Q: What does r2SCAN give for argutite (GeO₂)?
A: The static k value is 13.
As measured, GeO2 (P42/mnm) has a static permittivity of 14.5 (single crystal, in the basal plane, infrared reflectance).

Q: What does PBEsol give for Ca5TeSe4 (space group Immm)?
A: The static k value is 13.

Task: estimate the PBEsol result for cubic CsK₂P (space group Fm3̄m) (lattice fixed to that of RbK₂P).
Answer: static k value 21

Task: estimate the PBEsol result for greenockite (CdS) (uniaxial [0001] strain of +2%, laterally clamped) (remark: doubtful).
Answer: static k value 10
In experiments on unstrained CdS (hexagonal, P63mc), the static permittivity is 8.9 (single crystal).

Task: estimate the r2SCAN result for rhombohedral CdBi₂HfO₆ (space group R3).
Answer: static k value 33

Task: estimate the PBEsol result for orthorhombic InHI (space group Immm).
Answer: static k value 21

Task: estimate the r2SCAN result for Mg4NbPN6 (space group Cm).
Answer: static k value 10

Task: estimate the r2SCAN+D3(BJ)-ATM result for orthorhombic FrNa₃I₄ (space group Cmmm).
Answer: static k value 12